We ran r2SCAN+rVV10 shifted to the HSE06 gap on AgGaTe2 (P21/c) and found that its n∞ is 3.11, its high-frequency dielectric constant ε∞ is 9.70, its index of refraction n for 589 nm light is 3.72, its long-wavelength Δn is 0.246, its optical birefringence at 589 nm is 0.634 and its direct absorption onset at α = 1 μm⁻¹ is 1.44 eV. When AgGaTe2 (I-42d) is measured, the refractive index is 3 (infrared refractive index), the electronic permittivity is 11 (along c, 300 K) and the size of the birefringence is 0.038 (at 1300 nm).
When TaURbS₆ (P312, no. 149) is calculated with r2SCAN+rVV10 shifted to the HSE06 gap, the n∞ is 2.61, the high-frequency dielectric constant ε∞ is 6.83, the index of refraction n for 589 nm light is 3.29, the long-wavelength Δn is 0.408, the optical birefringence at 589 nm is 0.968 and the direct absorption onset at α = 1 μm⁻¹ is 1.98 eV.
When Np₃PbCs₄O₁₂ (Im3̄m, no. 229) is calculated with r2SCAN shifted to the HSE06 gap, the n∞ is 2.16, the high-frequency dielectric constant ε∞ is 4.67, the index of refraction n for 589 nm light is 2.25, the νd is 18, the direct absorption onset at α = 1 μm⁻¹ is 3.84 eV and the calculated absorption edge offset above Eg is 0.56 eV.
When GaPbF₅ (C2/c, no. 15) is calculated with r2SCAN shifted to the HSE06 gap, the n∞ is 1.60, the high-frequency dielectric constant ε∞ is 2.56, the index of refraction n for 589 nm light is 1.62, the long-wavelength Δn is 0.023, the optical birefringence at 589 nm is 0.023 and the νd is 47.
When KSeH (R3m, no. 160) is calculated with r2SCAN+rVV10 shifted to the HSE06 gap, the n∞ is 1.78, the high-frequency dielectric constant ε∞ is 3.18, the index of refraction n for 589 nm light is 1.84, the long-wavelength Δn is 0.021, the optical birefringence at 589 nm is 0.010 and the νd is 20.
We ran r2SCAN+rVV10 shifted to the HSE06 gap on SrCdAsI (R-3m) and found that its n∞ is 2.61, its high-frequency dielectric constant ε∞ is 6.82, its index of refraction n for 589 nm light is 3.03, its long-wavelength Δn is 0.153, its optical birefringence at 589 nm is 0.351 and its direct absorption onset at α = 1 μm⁻¹ is 1.89 eV.
We ran r2SCAN shifted to the HSE06 gap on YLaLi₂Se₄ (P2/m, no. 10) and found that its n∞ is 2.46, its high-frequency dielectric constant ε∞ is 6.06, its index of refraction n for 589 nm light is 2.65, its long-wavelength Δn is 0.101, its optical birefringence at 589 nm is 0.131 and its direct absorption onset at α = 1 μm⁻¹ is 3.20 eV.
We ran r2SCAN+U+rVV10 shifted to the HSE06 gap on PbMgMn2Cl8 (P2/m) and found that its n∞ is 1.89, its high-frequency dielectric constant ε∞ is 3.57, its index of refraction n for 589 nm light is 1.93, its long-wavelength Δn is 0.043, its optical birefringence at 589 nm is 0.046 and its νd is 30.